Simulation summary

Task: estimate the PBEsol result for RuCo2PtSi8 (Pmmm) (at 12 GPa).
Answer: V/N 13.0 Å3/atom

Task: estimate the PET-OMAD-S (machine-learned potential) result for WMo3N2 (Cm) (-3% biaxial strain in the (001) plane).
Answer: V/N 11.5 Å3/atom

Task: estimate the LAK result for β-CoGa.
Answer: V/N 12.0 Å3/atom
Measurements on it find a volume of 11.98 Å³/atom (diffraction).

Task: estimate the optB88-vdW result for lead oxymolybdate (Pb2MoO5) (C2/m, No. 12) (uniaxially strained by +1% along [100]).
Answer: V/N 18.3 Å3/atom
In experiments on unstrained Pb2MoO5 (C2/m), the volume is 16.98 Å³/atom (diffraction).

Task: estimate the PBE result for zinc-blende ZnSe (F-43m, No. 216).
Answer: V/N 23.5 Å3/atom
Measurements on it find a volume of 22.55 Å³/atom (diffraction).

Q: What does PBEsol give for Cs2AgInCl6 double perovskite (Fm-3m) (-2% uniaxial strain along [111])?
A: The V/N is 27.8 Å3/atom.
Experimentally, unstrained Cs2AgInCl6 (Fm-3m) has a volume of 28.68 Å³/atom (213 K, diffraction).

Q: What does MEAM (force field) give for MnFeNi6 (Fm-3m, No. 225) (-1.5% (001) biaxial strain)?
A: The V/N is 11.1 Å3/atom.

Q: What does LDA give for Sc2GaAlO6 (P-6m2, No. 187) (-3% (0001) biaxial strain)?
A: The V/N is 10.1 Å3/atom.

Task: estimate the PET-OMAD-S (machine-learned potential) result for Ta5NbC6 (C2/m, No. 12) (uniaxially strained by +0.8% along [100]).
Answer: V/N 11.0 Å3/atom

Q: What does PBEsol give for Pb3Si4Ge7 (Cm, No. 8)?
A: The V/N is 25.1 Å3/atom.

Task: estimate the PBE result for Sr4PdPb (Pmn21) (-3.6% uniaxial strain along [010]).
Answer: V/N 36.7 Å3/atom

Task: estimate the PBE result for lanthanum yttriate (LaYO3) (P3m1, No. 156) (-1.2% (0001) biaxial strain).
Answer: V/N 15.1 Å3/atom

Q: What does PBE give for LaLuAl2O6 (P4/mmm) (at 3 GPa)?
A: The V/N is 10.3 Å3/atom.

Q: What does PBE give for AgInBr2 (P-3m1, No. 164) (+1.5% (0001) biaxial strain)?
A: The V/N is 30.7 Å3/atom.

Task: estimate the PET-OMAD-S (machine-learned potential) result for GaAl2NP2 (I-4m2).
Answer: V/N 16.3 Å3/atom

Q: What does LDA give for GaNO4 (I-4, No. 82)?
A: The V/N is 10.6 Å3/atom.

Task: estimate the RPBE result for Ga2AlSbAs2 (Imm2, No. 44).
Answer: V/N 26.5 Å3/atom

Task: estimate the LDA result for Li4PCl (R-3m, No. 166) (-1% (0001) biaxial strain).
Answer: V/N 16.9 Å3/atom

Q: What does r²SCAN give for PbCdSSe (P4/mmm, No. 123)?
A: The V/N is 24.9 Å3/atom.

Q: What does SCAN give for L12 Pt3Fe (Pm-3m, No. 221) (remark: not the ground state)?
A: The V/N is 14.2 Å3/atom.
Experimentally, it has a volume of 14.42 Å³/atom (diffraction).

Q: What does PBE give for LaYAl2O6 (R32, No. 155)?
A: The V/N is 10.8 Å3/atom.

Task: estimate the PBE result for VCrN2 (P6_3/mmc, No. 194) (remark: doubtful).
Answer: V/N 8.4 Å3/atom

Q: What does RPBE give for FeRhNi2 (P3m1, No. 156)?
A: The V/N is 12.5 Å3/atom.

Task: estimate the PBEsol result for CuAuZn2Ge2 (R3m) (-2% uniaxial strain along [0001]).
Answer: V/N 16.9 Å3/atom

Task: estimate the PBEsol result for ordered W0.125Mo0.875N (P3m1, No. 156).
Answer: V/N 9.9 Å3/atom

Task: estimate the GFN1-xTB (tight binding) result for 3C-SiC (F-43m) (-3% uniaxial strain along [110]).
Answer: V/N 11.1 Å3/atom
In the lab, unstrained SiC (F-43m) shows a volume of 10.35 Å³/atom (diffraction).

Task: estimate the PET-OMat-S (machine-learned potential) result for Fe2Co2BC (Pm, No. 6) (uniaxially strained by -3% along [100]).
Answer: V/N 9.5 Å3/atom

Task: estimate the PET-OMat-S (machine-learned potential) result for rock-salt NaCl (Fm-3m).
Answer: V/N 23.1 Å3/atom
Experiment gives NaCl (Fm-3m) a volume of 22.43 Å³/atom (298 K, diffraction).

Task: estimate the PBE result for Fe3Co2Ni (Cmmm, No. 65) (uniaxially strained by -1.5% along [010]).
Answer: V/N 11.4 Å3/atom

Task: estimate the PBEsol result for Fe2Co6NiSi3 (I4/mmm, No. 139) (uniaxially strained by -1% along [100]).
Answer: V/N 10.5 Å3/atom

Q: What does PBEsol give for Sm-type elemental lithium?
A: The V/N is 20.3 Å3/atom.
When Li (R-3m) is measured, the volume is 21.06 Å³/atom (20 K, diffraction).

Task: estimate the GFN1-xTB (tight binding) result for ordered Si2.25Ge0.75N4 (P1, No. 1) (-0.5% (100) biaxial strain).
Answer: V/N 11.7 Å3/atom